Simulation summary

NbGa (Cmcm, no. 63)
functional: PBEsol
speed of sound (shear waves, polycrystal): 3.117 km s⁻¹
θ_D from the mean sound velocity: 409.7 K

GeSi₃ (P4̄m2, no. 115), -1.5% biaxial strain in the (001) plane
functional: WC
average volume per atom: 20.4 Å³/atom

CsRbHgGeSe₄ (I222, no. 23)
functional: PET-OMAD-S (machine-learned potential)
speed of sound (shear waves, polycrystal): 1.328 km s⁻¹
θ_D from the mean sound velocity: 141.9 K

AgPdCuSn (I-4m2)
functional: rev-vdW-DF2
density of electronic states g(E) within roughly 0.2 eV on either side of the Fermi level: 0.400 states/eV per atom
mean magnitude of the group velocity on the Fermi surface: 8.119 10⁵ m/s

MgCd₂O₃ (Cc, no. 9)
functional: LDA
remark: doubtful: it includes the strain energy of another functional's geometry
formation energy: -1.78 eV/atom

Ca₂FeWO₆ (Fm3̄m, no. 225)
functional: r2SCAN
density of electronic states g(E) within roughly 0.2 eV on either side of the Fermi level: 0.160 states/eV per atom
spin polarization near E_F: -100 %
maximum spin magnetic moment on a single atom: 3.775 μ_B

InAl₃Ga₂N₆ (Cm, no. 8), -1.5% biaxial strain in the (001) plane
functional: PET-OMAD-S+D3(BJ) (machine-learned potential)
total energy per atom referenced to zero strain: 6.554 meV atom⁻¹
mean biaxial stress (tension positive): -6.339 GPa

CaC₂ (P4₂/mnm, no. 136)
functional: LDA
average volume per atom: 16.2 Å³/atom
experiment: CaC2 (P-1): volume = 16.32 Å³/atom (diffraction)